Calculated properties

Q: What does hybrid DFT (HSE06) give for CdS (cadmium sulphide) (P6$_{3}$mc, No. 186) (+1% (10$\bar{1}$0) biaxial strain)?
A: The theoretical smallest direct gap is 2.031 eV.
As measured, unstrained CdS (β, zincblende, F-43m) has a band gap of 2.5 eV.

Q: What does hybrid DFT (HSE06) give for HgCd2STe2 (P3m1)?
A: The theoretical smallest direct gap is 0.360 eV.

Q: What does PBEsol0 give for FeSi-type ruthenium monosilicide (P2$_{1}$3, No. 198) (P = 1.5 GPa) (remark: doubtful: the step to a band edge, which was taken from another method's bands, may not hold here)?
A: The theoretical smallest direct gap is 1.460 eV.
Experiment gives RuSi (P213) at ambient pressure a band gap of 0.31 eV (activated resistivity).

Q: What does RPBE give for a sheet of WSSe (+3% uniaxial strain in its plane, at right angles to a shortest lattice vector)?
A: The theoretical smallest direct gap is 1.586 eV.

Q: What does PBE+D3(BJ) give for AlB$_{3}$N$_{3}$As (Pmm2, No. 25) (at the lattice parameters of AlB$_{3}$N$_{3}$P)?
A: The theoretical smallest direct gap is 0.704 eV.

Task: estimate the DFT (PBE) result for InGaN$_{2}$ (P3m1, No. 156) (+2% (0001) biaxial strain).
Answer: theoretical smallest direct gap 0.177 eV
Experimentally, In0.5Ga0.5N (alloy, wurtzite, P63mc) has a band gap of 1.75 eV (film, 295 K, optical absorption).

Q: What does PBE0@PBE give for SrCaHf$_{2}$O$_{6}$ (P4/mmm, No. 123)?
A: The theoretical smallest direct gap is 6.361 eV.

Q: What does DFT (PBEsol) give for CaYGaO4 (I4mm)?
A: The theoretical smallest direct gap is 4.232 eV.

Task: estimate the DFT (PBEsol) result for Cd$_{4}$Mg$_{3}$ZnTe$_{8}$ (I$\bar{4}$m2, No. 119) (P = 1 GPa).
Answer: theoretical smallest direct gap 1.259 eV

Task: estimate the GW (G0W0 from PBE) result for zinc-blende AlP (F-43m).
Answer: theoretical smallest direct gap 4.049 eV
Measurements on AlP (F-43m) find a smallest direct gap of 3.62 eV (zincblende, 298 K).

Task: estimate the HSE06@PBE result for WO$_{3}$ (tungsten(VI) oxide) (P4/nmm, No. 129) (+4.5% [001]/[110] shear strain).
Answer: theoretical smallest direct gap 2.183 eV
Experiment gives unstrained WO3 (P21/c) a smallest direct gap of 3.5 eV (direct optical gap, photoelectrochemical).

Task: estimate the PBE0@PBE result for Cd$_{2}$MgS$_{2}$Se (P3m1, No. 156).
Answer: theoretical smallest direct gap 2.587 eV